LiInO₂ [No. 156], with the lattice vectors of LiTlO₂ | hybrid DFT (HSE06) | computed Eg: 3.5 eV [experiment: LiInO2 (I41/amd): optical gap = 4.0 eV (from a Tauc plot, at an unstated temperature, by diffuse reflectance, on a powder)]
3R-GaSe, [112̄0]–[11̄00] shear strain: +3% | HSE06+D3 | average nearest-neighbor distance: 2.448 Å | shortest Se–X distance (X in the first shell): 2.447 Å | maximum distance from Se to its first-shell neighbors: 2.469 Å
2H-MoTe₂ [No. 194], uniaxial strain ∥ [112̄0]: +0.5% | hybrid DFT (HSE06) | computed Eg: 1.2 eV [experiment: unstrained MoTe2 (2H, P63/mmc): band gap = 1.0 eV (indirect, bulk)]
CaIrSn [No. 129], P = 4.5 GPa | hybrid DFT (HSE06) | DOS within ~0.2 eV of EF: 0.363 states/eV per atom
beta-MoB [No. 63] | vdW-DF3-opt2 | DOS within ~0.2 eV of EF: 0.453 states/eV per atom | mean Fermi speed: 5.822 10⁵ m/s
Ca₂ScNbO₆ [No. 225] | DFT (r2SCAN) | CBM effective mass: 0.61 m_0
Zr₂PdAu₃ [No. 99] | DFT (r2SCAN) (remark: without LO-TO splitting) | highest-frequency Γ mode without LO–TO splitting: 209 cm^-1
Hg5S3Te2 [I-4m2] | MVS | CBM effective mass: 0.07 m_0
LaZn₃Si [No. 99] | DFT (LDA) | DOS within ~0.2 eV of EF: 0.337 states/eV per atom
Li3Te2 [P4mm] | optB88-vdW | cell volume per atom: 25 A^3/atom
RbTaSI₃Cl [No. 1] | DFT (r2SCAN) | computed Eg: 1.7 eV
Au₂AsPS₈ [No. 5] | vdW-DF2 | formation energy from the elements: -0.1 eV atom⁻¹
Na₂PdH₆ [No. 225], uniaxial strain ∥ [001]: +3% | r2SCAN+D3(BJ) | computed Eg: 3.1 eV
Mg₂HfO₄ [No. 12] | DFT (PBEsol) | average ε∞: 3.449 | n∞ (orientational average): 1.857
Pb3MoO6 [R-3] | PET-OMat-S (machine-learned potential) | C44: 18.39 GPa | polycrystalline Poisson's ratio ν (Hill average): 0.395 | aggregate compressional wave velocity VP: 3.563 km/s | transverse sound velocity vt of the polycrystalline aggregate: 1.482 km/s | Debye temperature (elastic): 194.3 K
MgZnS₂ [No. 160], (0001) in-plane biaxial strain of -3% | hybrid DFT (HSE06) | computed smallest valence-to-conduction band gap at the same k-point: 3.740 eV